{"compound": "InCdYO4", "space_group": "R3m", "method": "RPBE", "calculated maximum bandgap in the neighbourhood of the Fermi energy [eV]": 1.304, "calculated HOMO-LUMO gap [eV]": 1.304}
{"compound": "Hg2Cd2S3Se", "space_group": "R3m", "method": "DFT-PBE", "unit cell dimension a [Å]": 4.264, "unit cell dimension c [Å]": 41.69}
{"compound": "Bi4SeS5", "space_group": "Pm", "system": "2D form, 1-layer", "method": "HSE06@PBE", "remark": "doubtful", "ionisation energy [eV]": 6.53}
{"compound": "TlBaSiH", "space_group": "P3m1", "system": "(11-20) surface, 4.5 Å thick", "method": "DFT-PBEsol", "ionisation energy [eV]": 3.56}
{"compound": "NiMg3K4F12", "space_group": "Im-3m", "method": "r²SCAN0", "max. atomic spin moment ms [μB]": 1.824}
{"compound": "SnPt2Li", "space_group": "P6_3/mmc", "method": "SevenNet-0 (machine-learned potential)", "ΔEf [eV per atom]": -0.51}
{"compound": "Hf4CN3", "space_group": "R-3m", "system": "B_N (site 1 of 2), 1/12 substitution", "method": "DFT-r2SCAN", "near-Fermi-level density of states (DOS, window half-width ≈ 0.4 eV) [states/eV per atom]": 0.229}
{"compound": "MoTaSe4", "space_group": "Cm", "system": "2D form, 3 ML", "method": "DFT-r2SCAN", "work function φ [eV]": 5.64}
{"compound": "W2LaNaO8", "space_group": "C2", "system": "V_O⁰ (site 1 of 2), vs. pure elements, 24 atoms/cell", "method": "DFT-PBE", "remark": "doubtful: it relaxed to a cell whose proportions differ from the given one's by over 8%", "ΔEf [eV]": 5.38}
{"compound": "TiNbB2", "space_group": "Amm2", "system": "neutral H interstitial, 28-atom cell", "method": "DFT-r2SCAN", "largest displacement magnitude among host-lattice atoms [Å]": 0.047}
{"compound": "InAu3", "space_group": "Pmmn", "system": "(100) surface, 7.0 Å thick", "method": "DFT (LDA)", "surface energy per unit area [J/m²]": 0.97}
{"compound": "Nb2VN3", "space_group": "P-6m2", "system": "Ta substituting for Nb (site 1 of 2), 25% Ta", "method": "DFT-PBEsol", "near-Fermi-level density of states (DOS, window half-width ≈ 0.4 eV) [states/eV per atom]": 0.193}
{"compound": "sillimanite (Al2SiO5)", "method": "DFT-r2SCAN", "ΔEf [eV per atom]": -3.26, "experiment": "formation enthalpy -2587.8 kJ/mol (sillimanite, 298 K)"}
{"compound": "BaSrO2", "space_group": "P4/mmm", "system": "(110) surface, 5.4 Å film", "method": "DFT-PBEsol", "surface energy per unit area [J/m²]": 0.35}
{"compound": "ZnCdPF", "space_group": "P-6m2", "system": "(11-20) surface, 8.1 Å thick", "method": "revPBE", "ionisation energy [eV]": 5.03}
{"compound": "Ta2O5", "space_group": "Cmmm", "system": "(110) surface, 7.4 Å thick", "method": "DFT-PBEsol", "calculated band gap Eg [eV]": 2.71, "experiment": "bulk Ta2O5 (phase not stated): band gap 4.2 eV (300 K)"}
{"compound": "Ti3SrBa2O9", "space_group": "P-3m1", "method": "rigid-ion Morse (force field)", "Hill-averaged shear modulus GH [GPa]": 89.56, "Young's modulus (Voigt–Reuss–Hill average) [GPa]": 227.4, "highest zone-center phonon frequency of the computed cell [cm^-1]": 760.0, "Poisson's ratio (Voigt–Reuss–Hill average)": 0.270, "polycrystalline longitudinal sound velocity [km/s]": 7.045, "isotropic aggregate VS [km/s]": 3.957}
{"compound": "GaIn4P2As3", "space_group": "Imm2", "system": "(100) surface, 4.2 Å thick", "method": "DFT-r2SCAN", "remark": "doubtful: it includes the strain energy of another functional's geometry", "surface energy per unit area [J/m²]": 0.52}
{"compound": "ZnGePAs", "space_group": "R3m", "method": "DFT-PBEsol", "ΔEf [eV per atom]": -0.13}
{"compound": "GaAl2N3", "space_group": "P3m1", "method": "HSE03", "calculated maximum bandgap in the neighbourhood of the Fermi energy [eV]": 4.410, "calculated HOMO-LUMO gap [eV]": 4.410, "experiment": "GaAl2N3 (alloy, P63mc): band gap 4.87 eV (film, optical transmittance and reflectance)"}
{"compound": "TaGaBa2O6", "space_group": "Fm-3m", "method": "B3LYP", "calculated maximum bandgap in the neighbourhood of the Fermi energy [eV]": 5.819, "calculated HOMO-LUMO gap [eV]": 5.819}
{"compound": "YbSi", "space_group": "Cmcm", "method": "DFT-PBEsol", "near-Fermi-level density of states (DOS, window half-width ≈ 0.4 eV) [states/eV per atom]": 0.400}
{"compound": "InSbSeTe2", "space_group": "R3m", "system": "2D form, 1-layer", "method": "DFT (LDA)", "remark": "doubtful", "electron affinity [eV]": 4.60}
{"compound": "Bi2Sb2SeTe2S3", "system": "Si_Sb (3-fold site) in a sheet, 25% Si-doped", "method": "PBE+D3", "ionisation energy [eV]": 5.00}
{"compound": "wurtzite CdTe", "method": "DFT-PBEsol", "atomic volume [Å^3/atom]": 34.4, "experiment": "CdTe (F-43m): volume 34.01 Å³/atom (diffraction)"}
{"compound": "NiAl", "space_group": "Pmmn", "method": "PW91", "near-Fermi-level density of states (DOS, window half-width ≈ 0.2 eV) [states/eV per atom]": 0.592, "Fermi-surface average of vF [10⁵ m/s]": 4.465}
{"compound": "CrW2HfN2", "space_group": "P4mm", "method": "PET-OMat-S (machine-learned potential)", "atomic volume [Å^3/atom]": 12.0}
{"compound": "PbSb4Te7", "space_group": "P-3m1", "system": "neutral Sb-on-Te antisite (site 1 of 4), 36-atom cell, from the pure elements", "method": "rVV10", "ΔEf [eV]": 0.56}
{"compound": "K2S", "space_group": "Fm-3m", "system": "(111) surface, 12.5 Å film", "method": "vdW-DF-cx", "calculated direct band gap [eV]": 2.699}
{"compound": "WTi3Si4", "space_group": "Pmm2", "method": "DFT (LDA)", "near-Fermi-level density of states (DOS, window half-width ≈ 0.4 eV) [states/eV per atom]": 0.591}
{"compound": "Mg4ZnCd2O7", "space_group": "Cm", "method": "DFT-r2SCAN", "calculated band gap Eg [eV]": 1.87}
{"compound": "GeSiCSn", "space_group": "R3m", "method": "revPBE+D3(BJ)", "near-Fermi-level density of states (DOS, window half-width ≈ 0.4 eV) [states/eV per atom]": 0.056}